formula & space group & case & theory & remark & result & expt. \\
\hline
Zr2SnSe6 & P-31m & - & r²SCAN+rVV10 & doubtful: the gap is so narrow that the bands may be crossed or inverted & calculated electronic band gap 0.12 eV & - \\
CoLaSi & P4/nmm & - & DFT (r2SCAN) & - & mean density of states in a window of roughly ±0.2 eV centred on E$_{F}$ 0.507 states/eV per atom; DOS spin polarization near E$_{F}$ 14.40 %; max. atomic spin moment m$_{s}$ 0.615 μ_B; atomic orbital magnetic moment (most magnetic element) 0.016 μ_B & - \\
Ce2O3 & P-3m1 & - & DFT (r2SCAN) & doubtful: the cells may be in different spin or electronic states, so their differences needn't come from the stated change & mean density of states in a window of roughly ±0.2 eV centred on E$_{F}$ 1.445 states/eV per atom & - \\
MnNi5Ga4 & P4/mmm & at 10 GPa & WC & - & magnetic moment per atom 0.42 μB/atom & - \\
C$_{4}$Cl$_{3}$CoO$_{4}$Si & R3 & +1.5% [11-20] uniaxial strain, lateral dimensions fixed & rVV10 & - & electron effective mass 3.74 m_0 & - \\
copper(II) molybdate & Cmcm & +2.4% uniaxial deformation along [100] & DFT (PBEsol) & - & mean atomic volume 12.7 Å³ per atom & unstrained CuMoO4 (P-1): volume = 11.13 Å³/atom (diffraction) \\
VSn$_{2}$TiSe$_{3}$S$_{5}$ & Pm & - & rev-vdW-DF2 & - & formation energy -0.71 eV/atom & - \\
Ga$_{4}$In$_{2}$TeS$_{3}$Se$_{2}$ & Cm & - & rev-vdW-DF2 & - & calculated min. direct gap 0.901 eV & - \\
Pt$_{3}$SSe$_{2}$Te$_{3}$ & P3m1 & - & r²SCAN+rVV10 & - & mean atomic volume 22.7 Å³ per atom & - \\
AlV$_{2}$ & Cmcm & - & PET-MAD-S 1.6 (machine-learned potential) & - & mean atomic volume 13.8 Å³ per atom & - \\
HgCu$_{2}$GeSe$_{2}$Te$_{2}$ & Amm2 & +2.4% uniaxial deformation along [100] & GAM & - & calculated electronic band gap 0.00 eV & - \\
TlGaRu$_{4}$Sc$_{2}$ & P4/mmm & - & hybrid DFT (HSE06) & - & mean density of states in a window of roughly ±0.2 eV centred on E$_{F}$ 0.681 states/eV per atom & - \\
GaInTa$_{4}$ & C2/m & biaxial ε$_{∥}$ = +2%, (001) plane & DFT (PBEsol) & - & mean atomic volume 18.0 Å³ per atom & - \\
Al$_{3}$Ga$_{2}$NP$_{4}$ & R3m & - & DFT (PBEsol) & - & mean atomic volume 18.2 Å³ per atom & - \\
IrTi & P4/mmm & -1.6% uniaxial deformation along [001] & PBEsol+DMFT & - & max. long-lived d moment (PM state) 0.144 μ_B; largest unscreened (instantaneous) d-shell local moment 1.572 μ_B; quasi-particle mass in units of the bare band mass 1.126 & - \\
Ru$_{2}$ScLaO$_{6}$ & R3 & - & DFT (PBEsol) & - & magnetic moment per atom 0.20 μB/atom & - \\
Ni$_{4}$Mn$_{2}$SiGe & P4/mmm & - & DFT (r2SCAN) & doubtful & formation energy -0.37 eV/atom & - \\
V11Ir & Immm & - & optPBE-vdW & - & calculated electronic band gap 0.00 eV & - \\
Al$_{5}$In$_{3}$Sb$_{7}$As & R3m & same cell size and shape as Ga$_{3}$Al$_{5}$Sb$_{7}$As & hybrid DFT (HSE06) & - & calculated electronic band gap 0.50 eV & - \\
Al$_{3}$NiLuLa$_{2}$Ge$_{2}$ & Amm2 & +3% uniaxial deformation along [010] & DFT (r2SCAN) & - & longest Ni–neighbour distance in the first coordination sphere 3.037 angstrom; mean lateral strain ε$_{lat}$ -0.931 % & - \\
GaIn$_{3}$PSb$_{3}$ & Pm & - & hybrid DFT (HSE06) & doubtful: it includes the strain energy of another functional's geometry & formation energy -0.23 eV/atom & - \\
Pd3TeSSe4 & P3m1, #156 & +0.5% equibiaxial strain in (0001) & r²SCAN+D3(BJ) & - & mean density of states in a window of roughly ±0.2 eV centred on E$_{F}$ 0.417 states/eV per atom; total energy per atom referenced to zero strain 0.453 meV atom⁻¹; avg. in-plane stress (+ = tension) 0.732 GPa & - \\
germanium tetrahydride & Cmcm & - & r²SCAN+rVV10 & - & mean density of states in a window of roughly ±0.2 eV centred on E$_{F}$ 0.125 states/eV per atom; total energy with respect to the P212121 structure 238.6 meV atom⁻¹ & - \\
C6H28N6S6Sn2 & P-1 & - & DFT (r2SCAN) & - & mean atomic volume 11.2 Å³ per atom & volume = 11.03 Å³/atom (170 K, diffraction) \\
Mn$_{4}$NbTi & F-43m & - & MACE-MPA-0 (machine-learned potential) & - & bulk modulus B 169 GPa & - \\
GaNiPdAg & Pmmm & - & DFT (r2SCAN) & - & mean atomic volume 14.1 Å³ per atom & - \\
Zn$_{5}$SrTe$_{6}$ & C2/m & - & hybrid DFT (HSE06) & doubtful: it includes the strain energy of another functional's geometry & formation energy -0.52 eV/atom & - \\
CsGeSbI6 & P-31m & - & PET-OMAD-S+D3(BJ) (machine-learned potential) & - & mean atomic volume 40.7 Å³ per atom & - \\
MnMgRb$_{2}$F$_{6}$ & P4/mmm & +1.5% (001) biaxial strain, out-of-plane dimension fixed & DFT (r2SCAN) & not the ground state & magnetic moment per atom 0.50 μB/atom & - \\
PtHfS$_{4}$ & C2/m & - & rev-vdW-DF2 & doubtful & harmonic average of the effective mass of holes over crystal directions 1.005 m_0 & - \\
SnTl2GeP4 & Fmm2 & - & WC & - & mean density of states in a window of roughly ±0.2 eV centred on E$_{F}$ 0.206 states/eV per atom & - \\
InHf$_{2}$P & P6$_{3}$/mmc & biaxial ε$_{∥}$ = +0.75%, (0001) plane & DFT (r2SCAN) & - & lattice parameter a 3.574 angstrom; c lattice constant 14.92 angstrom; ρ$_{calc}$ 10.12 g cm⁻³; mean distance to the closest neighbouring atom 2.659 angstrom; minimum first-shell distance around In 3.081 angstrom; longest In–neighbour distance in the first coordination sphere 3.081 angstrom & - \\